Task: estimate the r²SCANh+SOC result for Mg2Zn5S5Te2 (R3m, #160).
Answer: theoretical smallest direct gap 1.027 eV

Task: estimate the optB88-vdW result for CaSr3S4 (Cmmm).
Answer: theoretical smallest direct gap 2.723 eV

Task: estimate the HSE06 result for ZrGeO4 (zirconium orthogermanate) (Cmmm, #65) (-0.75% strain applied along the [100] axis).
Answer: theoretical smallest direct gap 3.113 eV

Q: What does r²SCAN+D3(BJ) give for MgSnO3 (magnesium metastannate) (P21/m, #11) ((001) biaxial strain, ε = -1.5%)?
A: The theoretical smallest direct gap is 2.243 eV.

Q: What does HSE06 give for RbHS (P21/m) (+1.5% biaxial strain in the (010) plane, other dimensions held)?
A: The theoretical smallest direct gap is 4.168 eV.

Task: estimate the rev-vdW-DF2 result for InSbTe3 (Cmc21, #36) (remark: doubtful: the gap is so narrow that the bands may be crossed or inverted).
Answer: theoretical smallest direct gap 0.646 eV

Q: What does HSE06 give for LiSr2CuAs2 (P-6m2)?
A: The theoretical smallest direct gap is 1.251 eV and the hole mass (harmonic mean over directions) is 0.173 m_e.

Q: What does HSEsol give for Zn3Cd2In2S8 (F222, #22) ((001) biaxial strain, ε = -2.4%)?
A: The theoretical smallest direct gap is 2.303 eV, the energy relative to the unstrained cell is 6.108 meV/atom and the mean in-plane stress, positive in tension is -1.862 GPa.

Q: What does GW (G₀W₀@r²SCAN) give for Mg2HgZn3Te6 (P3m1, #156)?
A: The theoretical smallest direct gap is 1.536 eV.

Q: What does HSE06 give for Ba2CuO2F (R-3m, #166)?
A: The theoretical smallest direct gap is 3.862 eV.

Q: What does HSE06 give for NaGaIn2Cl6 (R-3, #148)?
A: The theoretical smallest direct gap is 4.109 eV.

In the lab, Cd0.5Zn0.5Se (alloy, F-43m) shows a band gap of 2.1 eV (experimental value quoted from Adachi's 2009 compilation).
Task: estimate the HSE06 result for ordered Cd0.5Zn0.5Se (P3m1, #156).
Answer: theoretical smallest direct gap 1.678 eV

Task: estimate the PBEsol result for RbVBr6 (C2/m, #12).
Answer: theoretical smallest direct gap 0.285 eV

Experimentally, Li2MgSnSe4 (orthorhombic diamond-like, Pmn21) has a band gap of 2.62 eV (powder, 300 K, UV-vis-NIR diffuse reflectance).
Q: What does r2SCAN give for Li2MgSnSe4 (I-4, #82)?
A: The theoretical smallest direct gap is 2.297 eV.

Q: What does HSE06 give for ordered MoS0.5Se0.5Te (R3m, #160)?
A: The theoretical smallest direct gap is 1.192 eV.

Task: estimate the DD-RSH-CAM result for CsNa2RhCl6 (R-3, #148) (at the lattice parameters of CsAg2RhCl6).
Answer: theoretical smallest direct gap 6.792 eV